{"formula": "Al₄P₂AsSb", "sg": "R3m", "case": "(112̄0) surface, 8.0 Å thick film", "xc": "HSEsol", "calculated smallest valence-to-conduction band gap at the same k-point [eV]": 1.791}
{"formula": "indium gallium antimonide (In₃GaSb₄)", "sg": "Cm", "case": "(0 1 0) surface, 11.6 Å thick film", "xc": "LDA", "calculated smallest valence-to-conduction band gap at the same k-point [eV]": 0.424}
{"formula": "MoSeTe", "sg": "R3m", "xc": "PBE+rVV10L", "calculated smallest valence-to-conduction band gap at the same k-point [eV]": 1.404}
{"formula": "ZrGeO4", "sg": "I-4m2", "xc": "HSEsol", "calculated smallest valence-to-conduction band gap at the same k-point [eV]": 4.817}
{"formula": "bct C", "sg": "I4/mmm", "case": "(1 0 1) surface, H-passivated thin film, t = 6.5 Å", "xc": "GGA-PBE", "calculated smallest valence-to-conduction band gap at the same k-point [eV]": 3.322, "experiment": "bulk C (diamond, Fd-3m): smallest direct gap = 7.3 eV (298 K)"}
{"formula": "4H-SiC", "case": "(101̄0) surface, H-passivated thin film, t = 8.0 Å", "xc": "GGA-PBEsol", "calculated smallest valence-to-conduction band gap at the same k-point [eV]": 2.631, "experiment": "bulk SiC (3C, F-43m): smallest direct gap = 6.0 eV (298 K)"}
{"formula": "cesium potassium fluoride (CsKF₂)", "sg": "P4/mmm", "case": "(1 1 0) surface, 8.6 Å thick film", "xc": "HSE06@PBE", "calculated smallest valence-to-conduction band gap at the same k-point [eV]": 6.208}
{"formula": "Cs₂SeBr₆", "sg": "Fm3̄m", "xc": "r²SCAN", "calculated smallest valence-to-conduction band gap at the same k-point [eV]": 2.361}
{"formula": "indium aluminum sulfide (InAlS₃)", "sg": "R3c", "xc": "HSE06+D3(BJ)", "calculated smallest valence-to-conduction band gap at the same k-point [eV]": 2.515}
{"formula": "SnSiO₄", "sg": "Pmn2₁", "case": "(1 0 0) surface, 4.4 Å thick film", "xc": "PBE0@PBE", "calculated smallest valence-to-conduction band gap at the same k-point [eV]": 2.082}
{"formula": "matlockite-type PbFBr", "case": "(1 0 0) surface, 10.4 Å thick film", "xc": "HSE06@PBE", "calculated smallest valence-to-conduction band gap at the same k-point [eV]": 3.805}
{"formula": "rubidium bismuth oxide (RbBiO₂)", "sg": "C2/c", "case": "(0 0 1) surface, 7.6 Å thick film", "xc": "HSE", "calculated smallest valence-to-conduction band gap at the same k-point [eV]": 3.085}
{"formula": "barium calcium sulfide (BaCa₂S₃)", "sg": "P3̄m1", "xc": "HSE06@PBE", "calculated smallest valence-to-conduction band gap at the same k-point [eV]": 3.618}
{"formula": "ZnSiN2", "sg": "P3m1", "case": "(11-20) surface, 13.8 Å film", "xc": "GGA-PBE", "calculated smallest valence-to-conduction band gap at the same k-point [eV]": 0.871}
{"formula": "In2PBr", "sg": "Pmn21", "xc": "LDA", "remark": "doubtful: the k-points may have missed a band edge, or a crossing of bands", "calculated smallest valence-to-conduction band gap at the same k-point [eV]": 0.744}
{"formula": "indium gallium aluminum sulfide (InGaAl₂S₆)", "sg": "Cm", "case": "(0 1 0) surface, 7.4 Å thick film", "xc": "HSE06@PBE", "calculated smallest valence-to-conduction band gap at the same k-point [eV]": 1.766}
{"formula": "GeSi₂C₂Sn", "sg": "I4̄m2", "case": "(1 0 0) surface, 3.5 Å thick film", "xc": "WC", "calculated smallest valence-to-conduction band gap at the same k-point [eV]": 0.309}
{"formula": "PbV2O6", "sg": "C2/m", "xc": "LDA", "calculated smallest valence-to-conduction band gap at the same k-point [eV]": 2.026, "experiment": "PbV2O6 (Pnma): band gap = 2.6 eV"}
{"formula": "Al₂NP", "sg": "P3m1", "case": "(112̄0) surface, 5.2 Å thick film", "xc": "HSEsol", "calculated smallest valence-to-conduction band gap at the same k-point [eV]": 2.422}
{"formula": "W2MoS3Se3", "sg": "Cm", "case": "sheet, 1 layer", "xc": "PBE+D3(BJ)", "calculated smallest valence-to-conduction band gap at the same k-point [eV]": 1.714}
{"formula": "LiBSe₂", "sg": "P3m1", "case": "(112̄0) surface, 3.5 Å thick film", "xc": "HSE06@PBE", "calculated smallest valence-to-conduction band gap at the same k-point [eV]": 3.546}
{"formula": "KF", "sg": "Fm-3m", "case": "(001) surface, 10.6 Å film", "xc": "LDA", "calculated smallest valence-to-conduction band gap at the same k-point [eV]": 5.452, "experiment": "bulk KF (NaCl structure, Fm-3m): band gap = 11.0 eV (approximate value)"}
{"formula": "zinc-blende HgS", "case": "(1 1 0) surface, 16.6 Å thick film", "xc": "HSE", "calculated smallest valence-to-conduction band gap at the same k-point [eV]": 1.068, "experiment": "HgS (F-43m): optical gap = 0.54 eV (film, absorption edge from transmission and reflection)"}
{"formula": "Zn₆SeTe₅", "sg": "C2", "case": "(1 0 0) surface, 12.7 Å thick film", "xc": "r²SCAN", "calculated smallest valence-to-conduction band gap at the same k-point [eV]": 2.129}
{"formula": "zincite (ZnO)", "case": "(101̄0) surface, 8.4 Å thick film", "xc": "HSE06@PBE", "calculated smallest valence-to-conduction band gap at the same k-point [eV]": 2.694, "experiment": "bulk ZnO (P63mc): band gap = 3.2 eV (bulk)"}
{"formula": "anatase HfO2", "sg": "I41/amd", "xc": "HSE06@PBE", "calculated smallest valence-to-conduction band gap at the same k-point [eV]": 6.559, "experiment": "HfO2 (phase not stated): smallest direct gap = 5.9 eV"}
{"formula": "Pb₅S₄Se", "sg": "C2/m", "case": "(1 0 0) surface, 6.2 Å thick film", "xc": "r²SCAN", "calculated smallest valence-to-conduction band gap at the same k-point [eV]": 0.996}
{"formula": "SiGe₂N₄", "sg": "P2₁/m", "case": "(0 1 0) surface, 7.6 Å thick film", "xc": "LDA", "calculated smallest valence-to-conduction band gap at the same k-point [eV]": 1.020}
{"formula": "thortveitite (Sc₂Si₂O₇)", "xc": "HSE", "calculated smallest valence-to-conduction band gap at the same k-point [eV]": 6.628}
{"formula": "ε-InSe", "case": "two-dimensional (2D) nanosheet, 2L", "xc": "rSCAN", "calculated smallest valence-to-conduction band gap at the same k-point [eV]": 1.438, "experiment": "InSe (P-6m2): optical gap = 1.9 eV (film, 2 layers, 300 K, photoluminescence)"}
{"formula": "Al2CS", "sg": "R3m", "xc": "r²SCAN", "calculated smallest valence-to-conduction band gap at the same k-point [eV]": 2.129}
{"formula": "GaAl2P3", "sg": "Imm2", "case": "(100) surface, 7.7 Å film", "xc": "HSE06@PBE", "calculated smallest valence-to-conduction band gap at the same k-point [eV]": 2.378}